Computed values

| compound | symmetry | case | method | result | experiment |
|---|---|---|---|---|---|
| Li2PdBr6 | P-31m | - | rev-vdW-DF2 | ΔEf -0.86 eV per atom | - |
| LiLaI2 | R-3m | - | PBEsol, Reuss's bound at 300 K | BR (300 K, PBEsol) 31 GPa | - |
| Cs2AuP | Cmcm, no. 63 | - | r2SCAN+rVV10 | crystal density 6.08 g cm⁻³; ΔE vs. competing phases -47 meV atom⁻¹; cohesive energy 2.82 eV per atom | - |
| Be2VO3F3 | I212121, no. 24 | - | r2SCAN | V/N 14.7 Å³ per atom | - |
| Na3AuO | Pm-3m, no. 221 | - | r2SCAN with spin-orbit coupling | VB-edge spin splitting Δv from r2SCAN 0.000 meV; r2SCAN Rashba coefficient αR at the valence band maximum 0.00 eV Å; spin splitting at the bottom of the conduction band with the r2SCAN meta-GGA 0.000 meV; r²SCAN conduction-band-edge Rashba constant 0.00 eV Å; r2SCAN VBM valley splitting 0.000 meV | - |
| Cs2NaRhF6 | R-3m, no. 166 | - | r2SCAN+rVV10 | position of the strongest Raman peak 517 cm-1; Raman scattering efficiency of the strongest peak above 50 cm⁻¹ 34.1 10⁻⁹ per cm and steradian; total Raman scattering efficiency above 50 cm⁻¹ (excluding LO modes) 154.4 10⁻⁹ per cm and steradian; contribution of the strongest Raman mode to the total peak area above 50 cm⁻¹ (without longitudinal optical modes) 22 %; maximum zone-center phonon frequency without the nonanalytic correction 552 cm-1 | - |
| CuBr-IV | P4/nmm | temperature: 300, bands: hse06, carriers: holes, doping: 19 | strained cells' levels (r2SCAN, without spin-orbit coupling) | valence-band deformation potential 1.1 eV | - |
| SrIrGe3 | I4mm, no. 107 | wavelength: 532, thickness: 10 | PBEsol, from the optical spectrum | plasma frequency of the conduction electrons 4.06 eV | - |
| ZrSnSe3 | P21/m, no. 11 | - | rev-vdW-DF2 | net magnetic moment μ 0.00 μ_B/atom | - |
| cubic lead scandium tantalate | Fm-3m, no. 225 | - | HSE06 | calculated Eg 3.65 eV | - |
| Sr6PbSn2Se9 | Cm, no. 8 | - | r2SCAN+rVV10 | V/N 29.8 Å³ per atom | - |
| LiLa2FeO6 | R-3, no. 148 | - | r2SCAN+U | V/N 11.3 Å³ per atom | - |
| lautite (CuAsS) | - | - | r2SCAN+D4 | ⁷⁵As NQR frequency 67.5 MHz | - |
| Bi2Ge3Te6 | R3m | - | r2SCAN+D4 | V/N 31.0 Å³ per atom | volume = 28.37 Å³/atom (diffraction) |
| LaB2C2 | P4/mbm | - | r2SCAN+rVV10 | crystal density 5.31 g cm⁻³; ΔE vs. competing phases -97 meV atom⁻¹; cohesive energy 6.99 eV per atom; DOS(EF) 0.18 per eV per atom | - |
| spinel magnesium scandium selenide | - | - | r2SCAN+rVV10 | net magnetic moment μ 0.00 μ_B/atom | - |